formula; symmetry; system; observed; method; remark; result
TiO2 (titanium(IV) oxide); #225; at the lattice parameters of HfO2; unstrained TiO2 (rutile, P42/mnm): bulk modulus = 222 GPa (298 K); GGA-PBE; -; bulk modulus B0 134 GPa
GeScSbSe4; #119; -1.2% [001] uniaxial strain; -; GGA-PBEsol; -; "lattice constant a 5.558 angstrom; lattice constant c 10.81 angstrom; theoretical density 5.521 g/cm^3; mean NN distance 2.715 angstrom; smallest first-neighbour distance of germanium 2.777 angstrom; maximum first-shell Ge–neighbour separation r_max 2.781 angstrom"
CuGaCl4; #10; at the lattice parameters of CuGaBr4; -; r²SCAN+D3(BJ); -; calculated smallest valence-to-conduction band gap at the same k-point 0.910 eV
Ti4C3N; #221; +3% strain along [001], no Poisson relaxation; -; GFN1-xTB (tight binding); without LO-TO splitting; highest-frequency Γ mode without LO–TO splitting 529 cm-1
Cs2SiSe3; #12; strained +1.8% in shear between [001] and [010]; -; GGA-PBEsol; -; "mean NN distance 2.691 angstrom; smallest first-neighbour distance of cesium 3.531 angstrom; maximum first-shell Cs–neighbour separation r_max 4.037 angstrom"
B2 TiPt; Pm-3m; -; a = 3.192 Å (diffraction); GGA-PBEsol; -; "theoretical density 13.03 g/cm^3; mean NN distance 2.719 angstrom; lattice constant a 3.140 angstrom; average nearest-neighbor distance at the 8-coordinate Pt site 2.719 angstrom"
Ga3NSb2; #71; at the lattice parameters of In3NSb2; -; DFT-LDA; -; density of electronic states g(E) within roughly 0.2 eV on either side of the Fermi level 0.357 states/eV per atom
CoCu2; #164; at the lattice parameters of PtCu2; -; GGA-PBE; -; "density of electronic states g(E) within roughly 0.2 eV on either side of the Fermi level 0.901 states/eV per atom; average Fermi velocity 3.580 10⁵ m/s; spin polarisation near the Fermi level -62.69 %; maximum spin magnetic moment on a single atom 1.781 μ_B"
Li2NbBiO6; #146; -1.6% [1-100] uniaxial strain; -; GGA-PBEsol; doubtful; hole effective mass mh* harmonically averaged over directions 1.785 m0
Zn7S4Se3; #160; R3m ordered phase, 29% dissimilar pairs; -; Stillinger-Weber (force field); -; V/N 21.1 Å^3/atom
Sb2Ga2PAs3; #6; -; -; PET-OMat-S (machine-learned potential); -; "G_Hill 12.74 GPa; isotropic Young's modulus in the Voigt–Reuss–Hill (VRH) scheme 30.13 GPa; VRH Poisson's ratio 0.183; polycrystalline longitudinal sound velocity 2.641 km/s; polycrystalline shear wave velocity 1.646 km/s; elastic Debye temperature θD 177.4 K"
Hf4ZrC2N3; Imm2; -1% biaxial strain in the (001) plane; -; MACE-MPA-0 (machine-learned potential); -; "strain energy 4.495 meV per atom; mean biaxial stress (tension positive) -6.055 GPa"
Pb2Si3C2Ge3; #44; at the lattice parameters of Sn2Si3C2Ge3; -; GGA-PBE; -; "mean NN distance 2.182 angstrom; mean first-shell distance at the Pb site 2.602 angstrom"
AlSb (aluminium antimonide); #216; -; volume = 28.86 Å³/atom (diffraction); PBEsol+D3(BJ); -; V/N 28.8 Å^3/atom
Zr4Ge3Sn; P3m1; -1.2% biaxial strain in the (0001) plane; -; r2SCAN meta-GGA; -; density of electronic states g(E) within roughly 0.2 eV on either side of the Fermi level 0.531 states/eV per atom
hexagonal Y2O2S; P-3m1; -; density = 4.86 g/cm³, a = 3.79, c = 6.596 Å; GGA-PBE; -; "theoretical density 4.842 g/cm^3; mean NN distance 2.394 angstrom; lattice constant a 3.804 angstrom; lattice constant c 6.619 angstrom; average nearest-neighbor distance at the 4-coordinate Y site 2.278 angstrom"